* Li2SiWO6 (space group P4/m): AM05 (remark: doubtful) electron effective mass m* 0.81 m_0
* rhombohedral SnSi4Ge5 (space group R3m, No. 160), -1% (0001) biaxial strain: AM05 average DOS within approximately ±0.2 eV of the Fermi level 0.066 states/eV per atom
* tetragonal AlNbO4 (space group P-4m2, No. 115): AM05 (remark: doubtful) electron effective mass m* 0.70 m_0
* trigonal Al2NAs (space group P3m1, No. 156), using the Al2NP cell parameters: PBE average DOS within approximately ±0.2 eV of the Fermi level 0.102 states/eV per atom, G_H 42.95 GPa, aggregate Young's modulus Y (VRH) 115.8 GPa, C11 177.9 GPa, C12 98.07 GPa, C13 88.17 GPa
* rhombohedral SrAl2SnO6 (space group R32, No. 155): MACE-MPA-0 (machine-learned potential) lowest q = 0 optical phonon frequency ν_opt (minus sign if imaginary) -230.0 cm^-1
* 1T-TiTe2: LDA average DOS within approximately ±0.2 eV of the Fermi level 0.479 states/eV per atom, avg. Fermi velocity v_F 4.615 10⁵ m/s
* Fe3CoNi8 (space group P2/m): MACE-MPA-0 (machine-learned potential) bulk modulus 206 GPa
* monoclinic PdCu5Sn2 (space group Pm, No. 6): SevenNet-0 (machine-learned potential) V/N 14.8 Å³/atom
* trigonal TiSi2C2Sn (space group P3m1, No. 156): TPSS magnetic moment 0.06 μB/atom
* ZrW2TiSi4 (space group Pmm2), -0.5% biaxial strain in the (100) plane: PBE average DOS within approximately ±0.2 eV of the Fermi level 0.474 states/eV per atom, total energy per atom referenced to zero strain 0.910 meV/atom, half-trace of the in-plane stress tensor (compression negative) -1.516 GPa
* beta-quartz GeO2: PET-OMat-S (machine-learned potential) (remark: without LO-TO splitting) maximum zone-center phonon frequency (no LO-TO splitting) 978 cm^-1; vs observed: GeO2 (rutile-type, P42/mnm): highest zone-centre phonon = 873 cm⁻¹ (300 K, micro-Raman spectroscopy)
* NaCl-type InP: MS2 average DOS within approximately ±0.2 eV of the Fermi level 0.496 states/eV per atom, avg. Fermi velocity v_F 7.010 10⁵ m/s, E − E_WZ 231.3 meV/atom
* cubic La3AlB (space group Pm-3m, No. 221): PBE bulk modulus 45 GPa
* cubic Na3GaF6 (space group Fm-3m, No. 225): SCAN calculated smallest direct gap 6.350 eV
* Ge2Si (space group I4/mmm): PW91 average DOS within approximately ±0.2 eV of the Fermi level 0.430 states/eV per atom, avg. Fermi velocity v_F 11.89 10⁵ m/s
* tetragonal SrNbO3 (space group P4/mbm, No. 127), under uniaxial strain of -0.8% in the [001] direction: r²SCAN average DOS within approximately ±0.2 eV of the Fermi level 0.242 states/eV per atom
* vacancy-ordered double perovskite Cs2TiCl6, under an applied pressure of 2 GPa: r²SCAN (remark: doubtful) directional harmonic mean hole mass ⟨1/m_h*⟩⁻¹ 1.679 m_0
* 6H-SiC (space group P6_3mc, No. 186), initially P63mc, polymorph 2: r²SCAN+D3(BJ) (remark: doubtful: it includes the strain energy of another functional's geometry) energy per atom referenced to form 1 in space group P63mc -0.08 meV/atom
* InSe, sheet, +2% biaxial strain in its plane: LDA electron effective mass m* 0.16 m_0
* orthorhombic GeSiCSn (space group Pmm2, No. 25): PBE average DOS within approximately ±0.2 eV of the Fermi level 0.293 states/eV per atom
* tetragonal TaWCo6 (space group P4/mmm, No. 123), under uniaxial strain of -1.2% in the [110] direction: PBE (remark: doubtful) magnetic moment 0.12 μB/atom
* BaCdBiF (space group P4/nmm): PBEsol mass density 7.626 g cm⁻³, average nearest-neighbor distance 2.828 Å, lattice constant a 4.633 Å, cell parameter along the c axis 9.692 Å, average distance from the Bi site to its 4 nearest neighbors 2.978 Å
* orthorhombic GaNbO4 (space group Cmmm, No. 65), +1.5% (001) biaxial strain, out-of-plane dimension fixed: PBE average nearest-neighbor distance 2.003 Å, minimum first-shell coordination distance d_min of O 2.001 Å, first-shell O bond distance (max.) 2.148 Å
* orthorhombic FeSb (space group Cmcm, No. 63): PBEsol V/N 16.8 Å³/atom
* Fe2Pt3Ni3 (space group Pmm2), +2.4% biaxial strain in the (001) plane: PBEsol magnetic moment 1.20 μB/atom
* ScAlO3 (space group R32), -2% uniaxial strain along [0001]: GLLB-SC calculated E_gap 7.61 eV
* trigonal WZrS3Se (space group P3m1, No. 156), +2.4% (0001) biaxial strain: PBE+D3(BJ) V/N 20.8 Å³/atom
* trigonal SiGe (space group P3m1, No. 156): Tersoff (force field) V/N 21.3 Å³/atom
* orthorhombic PbB2CGe (space group Ima2, No. 46), under an applied pressure of 12 GPa: PBEsol lattice constant a 7.835 Å, b lattice parameter 6.342 Å, cell parameter along the c axis 5.499 Å, mass density 7.620 g cm⁻³, average nearest-neighbor distance 1.836 Å, minimum first-shell coordination distance d_min of Ge 1.961 Å
* rock-salt YbSe (space group Fm-3m): PBEsol (remark: without LO-TO splitting) maximum zone-center phonon frequency (no LO-TO splitting) 137 cm^-1
* tetragonal Ti3NbCo8 (space group P-4m2, No. 115), under uniaxial strain of +2% in the [110] direction: PBEsol average DOS within approximately ±0.4 eV of the Fermi level 1.441 states/eV per atom, total energy per atom referenced to zero strain 3.645 meV/atom, uniaxial stress σ (positive in tension) 5.135 GPa
* monoclinic WMo4S10 (space group Cm, No. 8): PBE+D3(BJ) E_form -1.00 eV per atom